First-principles data

MgSnO₂ in P4mm
functional: PET-MAD-S 1.6+D3(BJ) (machine-learned potential)
remark: doubtful: it relaxed to a cell whose proportions differ from the given one's by over 8%
volume: 17.9 Å³ per atom

ordered Ga₀.₈Al₀.₂Sb₀.₂As₀.₈ in I4̄m2
functional: PBE+D3
volume: 24.7 Å³ per atom

YAl₂N₃ in P3m1
functional: MS2
volume: 12.7 Å³ per atom

NbWSi₄ in P2₁/m, under biaxial strain of +2.4% in the (001) plane
functional: MACE-MPA-0 (machine-learned potential)
volume: 14.5 Å³ per atom

wurtzite AlAs in P6₃mc
functional: PBE
volume: 23.5 Å³ per atom
measured: AlAs (F-43m): volume 22.67 Å³/atom (diffraction)

NaYGe₂O₆ in P4/mmm, under 8 GPa
functional: PBEsol
volume: 10.1 Å³ per atom

ordered PtNiSi₀.₅Ge₁.₅ in Pm
functional: PBE
volume: 15.1 Å³ per atom

Ti₂PdCu in Pmm2
functional: MACE-MPA-0 (machine-learned potential)
volume: 15.0 Å³ per atom

KScSn₂O₆ in Amm2, under 8 GPa
functional: LDA
volume: 12.3 Å³ per atom

LiBaAs in P-6m2
functional: PW91
volume: 27.2 Å³ per atom

Ta2MoC3 in C2/m, +0.75% uniaxial strain along [001]
functional: PBEsol
volume: 10.8 Å³ per atom

B₂NAs in P4̄m2
functional: GFN1-xTB (tight binding)
volume: 9.6 Å³ per atom

alpha-Si₃N₄ in P31c, uniaxial strain ε = +0.8% along [0001]
functional: GFN1-xTB (tight binding)
volume: 11.5 Å³ per atom
measured: unstrained Si3N4 (P31c): volume 10.49 Å³/atom (diffraction)

AlCu in P6̄m2
functional: r2SCAN
volume: 13.3 Å³ per atom
measured: AlCu (C2/m): volume 14.03 Å³/atom (diffraction)

Ge3Si in R3m, +1.2% biaxial strain in the (11-20) plane
functional: PBE
volume: 23.4 Å³ per atom

ordered PbSe₀.₂₅Te₀.₇₅ in R3̄m
functional: GFN1-xTB (tight binding)
volume: 29.0 Å³ per atom

CsCl-type MgAg, under biaxial strain of -0.75% in the (111) plane
functional: vdW-DF-C09
volume: 17.6 Å³ per atom
measured: unstrained MgAg (Pm-3m): volume 18.00 Å³/atom (diffraction)

ordered Ge₀.₂₅Si₀.₇₅ in R3m
functional: GFN1-xTB (tight binding)
volume: 22.5 Å³ per atom

anatase TiO2 in I41/amd, -3% biaxial strain in the (110) plane
functional: Buckingham (force field)
volume: 11.0 Å³ per atom
measured: unstrained TiO2 (I41/amd): volume 11.37 Å³/atom (298 K, diffraction)

PtCu in Pm3̄m
functional: r2SCAN
volume: 13.4 Å³ per atom

WC-type NbN
functional: PET-OMAD-S (machine-learned potential)
volume: 10.7 Å³ per atom
measured: volume 10.44 Å³/atom (diffraction)

PbSi₃CGe₃ in Pmm2
functional: PBEsol
volume: 20.2 Å³ per atom

A15 Mo₃Si
functional: SevenNet-l3i5 (machine-learned potential)
volume: 14.9 Å³ per atom
measured: volume 14.61 Å³/atom (diffraction)

NbW₃S₄Se₄ in Pm, uniaxial strain ε = +1.5% along [010]
functional: r²SCAN+D3(BJ)
volume: 19.7 Å³ per atom

GdZnPO in R3̄m
functional: PBEsol
volume: 16.4 Å³ per atom

rocksalt GeSe
functional: BLYP
volume: 24.5 Å³ per atom
measured: GeSe (Pnma): volume 22.57 Å³/atom (diffraction)

Ba₃Co₂Ge₄O₁₄ in C2
functional: PBE+U
volume: 14.7 Å³ per atom

Sc in R3̄m
functional: PBEsol
volume: 23.6 Å³ per atom
measured: Sc (P63/mmc): volume 24.97 Å³/atom (diffraction)

MoReS₂Te₂ in Imm2, under biaxial strain of +3% in the (001) plane
functional: PBE
volume: 22.7 Å³ per atom

CaY₂CrO₆ in R3̄
functional: LAK
volume: 13.0 Å³ per atom

NiAs-type MoN in P63/mmc
functional: PBE
volume: 10.2 Å³ per atom
measured: MoN (P63mc): volume 10.01 Å³/atom (diffraction)

Ag₂Cu₂Al in R3m, uniaxial strain ε = +2.4% along [0001]
functional: BLYP
volume: 16.3 Å³ per atom